DFT (PBEsol) run on monoclinic NiCo2CuSn4 (C2/m), keeping the NiAu2CuSn4 lattice finished: DOS near EF (about ±0.2 eV) = 0.765 states/eV per atom
evGW@r2SCAN run on orthorhombic C5H3I2N (Fmm2) finished: theoretical energy gap = 5.7 eV
MACE-MPA-0 (machine-learned potential) run on tetragonal RhNiP (P4/nmm) finished: elastic stiffness coefficient c44 = 67.74 GPa, ν (Hill average) = 0.360, longitudinal sound velocity vl (polycrystalline) = 6.144 km/s, vt (polycrystal) = 2.876 km/s, Debye temperature derived from elastic moduli = 420.0 K
HSE06 hybrid DFT run on monoclinic NaBi2NbSe6 (C2/m) finished: theoretical lowest direct band-gap energy E_dir = 0.651 eV
DFT (PBEsol) run on orthorhombic TiRuSi (Pnma), biaxial ε∥ = -1.5%, (001) plane finished: atomic volume = 14 Å3/atom [expt.: unstrained TiRuSi (Ima2): volume = 14.16 Å³/atom (diffraction)]
PET-OMat-S (machine-learned potential) run on Ni2CuPb (Pmmn) finished: bulk modulus = 96 GPa
MACE-MPA-0 (machine-learned potential) run on trigonal CaTiN2O8 (P-3) (remark: without LO-TO splitting) finished: top zone-centre optical mode = 940 cm-1
optB88-vdW run on HfSnS4 (P2/m) finished: atomic volume = 23 Å3/atom
HSE06 hybrid DFT run on LuSc3C3 (Cc) (remark: doubtful: it includes the strain energy of another functional's geometry) finished: E_f = -0.6 eV/atom
HSE06 hybrid DFT run on orthorhombic AlB4N5 (Imm2) finished: onset energy of strong light absorption (abs. coeff. 10/μm) = 8.467 eV, reflectance at 589 nm = 12.03 %, index of refraction at 589 nm = 2.062, extinction coefficient k at 589 nm = 0.000, index of refraction at 193 nm = 2.320, extinction coefficient k at 193 nm = 0.013
HSE06+D3 run on orthorhombic AuNCO (Cmcm), P = 8 GPa finished: atomic volume = 13 Å3/atom
DFT-LDA run on C14H12CoN2O10 (P-1), at 2 GPa finished: maximum spin magnetic moment on a single atom = 2.552 μ_B
MS-PBEl run on orthorhombic Ga5PAs3Sb (Imm2) finished: effective mass of electrons = 0.03 m₀
r2SCAN meta-GGA run on orthorhombic Sb2S3 (Fddd) finished: median photon energy of the optical transitions = 2.562 eV
DFT (PBEsol) run on orthorhombic TiSn3O8 (Immm), biaxial ε∥ = +2%, (001) plane finished: harmonic average of the effective mass of holes over crystal directions = 1.590 m₀, half-trace of the in-plane stress tensor (compression negative) = 9.515 GPa
DFT (PBEsol) run on tetragonal SrLa2Te2F4 (I4/mmm) (remark: without LO-TO splitting) finished: top zone-centre optical mode = 356 cm-1
r2SCAN+rVV10 run on rhombohedral Au5In (R32) (remark: doubtful: it includes the strain energy of another functional's geometry) finished: E_f = -0.1 eV/atom
DFT (PBEsol) run on MgY2HfO6 (R-3) finished: theoretical energy gap = 4.5 eV
PET-OMat-S (machine-learned potential) run on orthorhombic B7N3P3As (Imm2), P = 4 GPa finished: atomic volume = 9 Å3/atom
MACE-MPA-0 (machine-learned potential) run on BaCa3Se4 (Cmmm), on the lattice of BaCa3S4 finished: modulus of rigidity (Hill average) = 35.90 GPa, Young's modulus (Voigt–Reuss–Hill average) = 92.41 GPa, ν (Hill average) = 0.287, longitudinal sound velocity vl (polycrystalline) = 5.129 km/s, vt (polycrystal) = 2.803 km/s, Debye temperature derived from elastic moduli = 313.9 K
r2SCAN meta-GGA run on monoclinic Ga3AlN2As2 (Pm), biaxial ε∥ = -1%, (001) plane finished: atomic volume = 16 Å3/atom
rev-vdW-DF2 run on rhombohedral ordered CdS0.5Se0.5 (R-3m) finished: atomic volume = 22 Å3/atom
DFT (PBEsol) run on monoclinic Ag4Sn (C2/m) (remark: doubtful) finished: DOS near EF (about ±0.2 eV) = 0.257 states/eV per atom
HSE06 hybrid DFT run on Y4BiS3 (I4/mmm) finished: elastic stiffness coefficient c33 = 217.1 GPa, elastic stiffness coefficient c44 = 26.20 GPa, ν (Hill average) = 0.281, longitudinal sound velocity vl (polycrystalline) = 4.925 km/s, vt (polycrystal) = 2.718 km/s, Debye temperature derived from elastic moduli = 313.9 K
MACE-MPA-0 (machine-learned potential) run on tetragonal UAsTe (P4/nmm), biaxial ε∥ = +1.5%, (001) plane finished: atomic volume = 25 Å3/atom [expt.: unstrained UAsTe (P4/nmm): volume = 25.36 Å³/atom (diffraction)]
optB88-vdW run on LaIrAs (I41md), -4.5% uniaxial strain along [100], other dimensions held (remark: doubtful: the average over energy may be far from the value at the Fermi level itself, and can even change the other way) finished: DOS near EF (about ±0.2 eV) = 0.554 states/eV per atom
r2SCAN meta-GGA run on orthorhombic HfCoSi (Pnma) finished: lattice parameter along the a axis = 6.360 Å, lattice constant b = 3.811 Å, c-axis length = 7.016 Å, calculated density = 10.37 g/cm³, mean nearest-neighbour (NN) spacing = 2.441 Å, shortest Hf–neighbor distance in the first coordination shell = 2.700 Å
HSE06 hybrid DFT run on In6Al2Sb3As5 (R3m), at 4 GPa finished: theoretical lowest direct band-gap energy E_dir = 0.270 eV
HSE06 hybrid DFT run on tetragonal Sr2Rh2GeSi (P4mm) finished: theoretical energy gap = 0.0 eV
HISS run on trigonal RuAl4Ni5 (P3m1), keeping the RuCo4Ni5 lattice finished: net magnetization = 0.3 μB/atom
WC run on monoclinic Tl2GeBr3Cl2I (Cm) finished: theoretical lowest direct band-gap energy E_dir = 0.768 eV
MACE-MPA-0 (machine-learned potential) run on Mo4Cu3 (Fmmm) finished: atomic volume = 14 Å3/atom